Simulation summary

Task: estimate the r²SCAN result for Li2MnN2O8 in P4bm.
Answer: net magnetization 0.23 μ_B/atom

Task: estimate the PET-OMat-S (machine-learned potential) result for Co$_3$NiSi$_4$ (cobalt nickel silicide) in P2$_1$ (+1.5% biaxial strain in the (100) plane).
Answer: energy difference ΔE with respect to the unstrained lattice 5.326 meV/atom and average in-plane stress (tensile positive) 5.069 GPa

Q: What does MACE-MPA-0 (machine-learned potential) give for SrPI in I4mm?
A: The atomic volume is 33.5 Å^3/atom.

Q: What does PBE give for Ni$_3$CdN (nickel cadmium nitride) in Pm$\bar{3}$m?
A: The DOS near E$_F$ (about ±0.2 eV) is 0.692 states/eV per atom, the Drude plasma energy ħω_p averaged over directions is 3.257 eV and the product of resistivity and electron mean free path, averaged over directions is 14.37 10⁻¹⁶ Ω m².

Task: estimate the PBE result for BaCaTiSnO$_6$ in I$\bar{4}$.
Answer: computed bandgap energy 2.93 eV

When Al0.75Ga0.25N (alloy, wurtzite, P63mc) is measured, the band gap is 5.25 eV (film, 300 K, deep-UV photoluminescence).
Q: What does PBE give for Al3GaN4 in Pm-3m?
A: The computed bandgap energy is 1.87 eV.

Task: estimate the rSCAN result for ZrSiC2 in P3m1 (P3m1 order with 12% unlike pairs).
Answer: computed bandgap energy 0.79 eV

Q: What does HSE06@PBE give for Ge$_3$SiO$_8$ in C2/m (+2% uniaxial strain along [001])?
A: The computed bandgap energy is 4.25 eV.

Task: estimate the PBE result for MgPbSSe in R3m.
Answer: single-crystal elastic constant C13 39.52 GPa, single-crystal elastic constant C33 95.87 GPa and single-crystal elastic constant C44 35.71 GPa

Q: What does SCAN give for H$_2$Mg$_2$SiO$_5$ in Imm2 (+2% biaxial strain in the (001) plane)?
A: The m$_e$* is 0.47 m₀.

Experiment gives Mn0.50Zn0.50 (alloy, β1, CsCl type, Pm-3m) an ordered moment of 3.4 μB (for Mn, canted, total Mn moment, neutron diffraction).
Q: What does LDA give for intermetallic MnZn in Pm$\bar{3}$m (remark: not the ground state)?
A: The DOS near E$_F$ (about ±0.2 eV) is 0.585 states/eV per atom, the Fermi velocity averaged over the Fermi surface is 2.497 10⁵ m/s, the spin polarization P close to the Fermi level is -51.95 % and the maximum spin magnetic moment on a single atom is 2.758 μ_B.

Task: estimate the rSCAN result for rock salt tin monoselenide (-1.2% biaxial strain in the (110) plane).
Answer: energy difference ΔE with respect to the unstrained lattice 2.675 meV/atom and average in-plane stress (tensile positive) -1.308 GPa